Formula	Symmetry	experiment	Functional	Volume [Å³ per atom]
GaRb2F5	P4/mmm	-	r2SCAN meta-GGA	18.7
Pt2NiGe3	C2/m	-	r2SCAN meta-GGA	16.0
La2Cu2Sn	Cmmm	-	r2SCAN meta-GGA	24.3
BiGaIn	P21/m	-	r2SCAN+rVV10	25.6
AsOBr	C2	-	r2SCAN+rVV10	23.5
ZnCsF4	C2/c	-	r2SCAN meta-GGA	16.3
Ag2Sb2S5	P-1	-	r2SCAN meta-GGA	24.6
low-temperature monoclinic BiBaO3	P21/c	volume = 16.36 Å³/atom (diffraction)	r2SCAN meta-GGA	16.6
Ni4ZnIn	C2/m	-	r2SCAN meta-GGA	12.3
Cu3Pd12Mn	P4/mmm	-	r2SCAN meta-GGA	14.3
CaSnVF6	P-31c	-	r2SCAN+U	15.5
ThPbCl14	P1	-	r2SCAN+rVV10	29.1